| crystal | symmetry | system | method | remark | result | experiment |
|---|---|---|---|---|---|---|
| V2TiTaO8 | Cm, monoclinic | - | PBE | - | calculated energy gap 0.0 eV | - |
| hafnium ditelluride | P63/mmc, hexagonal | - | r2SCAN+rVV10 | - | mean atomic volume 31 Å3/atom | - |
| beta-molybdenum disilicide | - | - | LDA | - | bulk modulus 228 GPa | MoSi2 (tetragonal, I4/mmm): bulk modulus = 188.7 GPa (298 K, about 95% dense, 5.966 g/cc) |
| δ-tungsten carbide | - | -3% biaxial strain in the (0001) plane | PBE | - | mean atomic volume 10 Å3/atom | unstrained WC (P-6m2): volume = 10.38 Å³/atom (diffraction) |
| CoFeMn | I4mm, tetragonal | - | BLYP | doubtful | mean atomic volume 11 Å3/atom | - |
| cubic perovskite lanthanum aluminate | - | +2% biaxial strain in the (111) plane, other dimensions held | PBEsol | doubtful | hole eff. mass (directional harmonic avg.) 0.912 m_0 | - |
| Co3RhFe4 | P4/mmm, tetragonal | at 3 GPa | PBEsol | - | density of states within about 0.2 eV of the Fermi energy 0.819 states/eV per atom; spin polarisation near the Fermi level -60.86 %; largest single-site spin moment (m_max) 2.805 μ_B | - |
| titanium nitride | - | - | LDA | - | mean atomic volume 9 Å3/atom | volume = 9.49 Å³/atom (diffraction) |
| Al3Zr3C5 | P63/mmc, hexagonal | +2% biaxial strain in the (0001) plane | r2SCAN | - | strain perpendicular to the (0001) plane -0.972 % | - |
| ordered CdS0.5Se0.25Te0.25 | R3m, rhombohedral | - | PBE | - | density 5.074 g/cm3; nearest-neighbor distance averaged over all atoms 2.631 Å; lattice parameter along the a axis 4.363 Å; lattice parameter c 42.90 Å; mean Cd-site bond distance (CN = 4) 2.679 Å | - |
| ordered Sn0.25Si0.75 | P3m1, trigonal | at 1.5 GPa | PBEsol | - | density of states within about 0.4 eV of the Fermi energy 0.176 states/eV per atom | - |
| ordered SrW0.5Mo0.5O3 | Fm-3m, cubic | - | LDA | doubtful | spin polarisation near the Fermi level 6.49 % | - |